Calculated properties

Within SevenNet-l3i5 (machine-learned potential), hexagonal AlBaF2GaO3 [P-62c, No. 190] is found to have a volume per atom of 13.6 Å³/atom.
Mn6AuZnN2 [P4/mmm] was studied in SevenNet-0 (machine-learned potential), where its volume per atom equals 11.8 Å³/atom.
Within DFT (PBE), tetragonal O2Si [I4/mmm, No. 139] (+1.5% biaxial strain parallel to (001)) is found to have a volume per atom of 18.4 Å³/atom. In experiments on unstrained O2Si (P3221), the volume is 12.55 Å³/atom (diffraction).
Within rev-vdW-DF2, rhombohedral MoSTe [R3m, No. 160] is found to have a volume per atom of 21.0 Å³/atom.
Within MACE-MPA-0 (machine-learned potential), orthorhombic Ga2In2SeTe3 [Fmm2, No. 42] (-1.5% biaxial strain parallel to (100)) is found to have a volume per atom of 29.8 Å³/atom.
Within SevenNet-l3i5+D3(BJ) (machine-learned potential), tetragonal CGe2O2 [I-4m2, No. 119] (+0.5% biaxial strain parallel to (001)) (remark: doubtful: it relaxed to a cell whose proportions differ from the given one's by over 8%) is found to have a volume per atom of 13.4 Å³/atom.
Within DFT (PBEsol), monoclinic Ba2LaNbO6 (barium lanthanum niobium oxide) [C2/m, No. 12] (-1% biaxial strain parallel to (001)) is found to have a volume per atom of 15.8 Å³/atom. In the lab, unstrained Ba2LaNbO6 (C2/m) shows a volume of 15.61 Å³/atom (300 K, diffraction).
Zr4C3N [Pm-3m] was studied in DFT (r2SCAN), where its volume per atom equals 12.8 Å³/atom.